Simulation summary

Compound & Symmetry & Case & experimental value & Theory & Result \\
\hline
Pd6Al & R-3m & (11-20) surface & - & r²SCAN+rVV10 & work function Φ 5.05 eV \\
V6IrSi & F4132 & elements: metals & - & r²SCAN & lowest E$_f$ (antisite pair) 0.13 eV \\
AlB2-type hafnium diboride & - & - & shear modulus = 223 GPa (ceramic), Young's modulus = 500 GPa (polycrystal) & r²SCAN+rVV10 & shear modulus 257 GPa; Young's modulus of elasticity 580 GPa \\
tetragonal Ba$_{16}$Hf$_7$RuO$_{32}$ & P4/mmm, No. 123 & - & - & PBE0 & mass density 7.29 g/cm^3; decomposition energy ΔE$_d$ (compound minus competing phases) -4 meV per atom \\